titanium trialuminide (TiAl₃) in P6₃/mmc, no. 194
functional: hybrid DFT (HSE06)
calculated band gap: 0.00 eV
experiment: TiAl3 (phase not stated): band gap = 0 eV (metallic, no gap)

Nb₂CrMn in Fm3̄m, no. 225, -1% uniaxial strain along [001]
functional: DFT (LDA)
calculated band gap: 0.00 eV

Na2HgSiSe4 in I-42m
functional: MACE-MPA-0 (machine-learned potential)
lowest optical phonon at the zone centre (negative if imaginary): 29.97 cm⁻¹

CdLu₃N in Pm3̄m, no. 221
functional: DFT-PBEsol
lowest optical phonon at the zone centre (negative if imaginary): 80.38 cm⁻¹

Na₂HgCl₃I in P1, no. 1, on the lattice of Ag2HgCl3I
functional: DFT (r2SCAN)
lowest optical phonon at the zone centre (negative if imaginary): 19.60 cm⁻¹
mean electronic relative permittivity: 2.923
long-wavelength refractive index (mean over directions): 1.710

YMgB₄ in P6/mmm, no. 191, 2 + 2 superlattice
functional: r²SCAN+SOC
density of states within about 0.4 eV of the Fermi level: 0.276 states/eV per atom

Ag2CdSiS2Se2 in Fmm2
functional: DFT-PBEsol
volume: 23.2 Å³/atom

ZrTiV2N2 in Pm
functional: HISS
calculated band gap: 0.00 eV

ScCo₂B₂ in Fddd, no. 70
functional: HSE12s
density of states within about 0.2 eV of the Fermi level: 0.321 states/eV per atom

YRhPtAu in Pmmm, no. 47
functional: hybrid DFT (HSE06)
transverse speed of sound in a polycrystal: 2.250 km/s
elastic Debye temperature: 289.4 K

IrRh2Al3 in P4/mmm
functional: hybrid DFT (HSE06)
lowest optical phonon at the zone centre (negative if imaginary): 104.8 cm⁻¹

palladium monogermanide (PdGe) in P2₁3, no. 198
functional: DFT-PBEsol
remark: without LO-TO splitting
highest zone-center phonon frequency: 182 cm-1

Al2NP in R3m, at 7.5 GPa
functional: hybrid DFT (HSE06)
calculated smallest direct gap: 0.334 eV

Cd2SnO4 in Pbam, +1.2% biaxial strain in the (100) plane
functional: DFT-PBEsol
calculated band gap: 0.44 eV

niobium arsenide (NbAs) in I4₁md, no. 109, +1% biaxial strain in the (110) plane
functional: DFT (LDA)
remark: without LO-TO splitting
highest zone-center phonon frequency: 277 cm-1
experiment: NbAs (I41md): highest zone-centre phonon = 268 cm⁻¹ (at room temperature, by Raman spectroscopy, on a single crystal)

MnReRh4Al6 in I4/mmm
functional: DFT (r2SCAN)
net magnetic moment: 0.28 μB/atom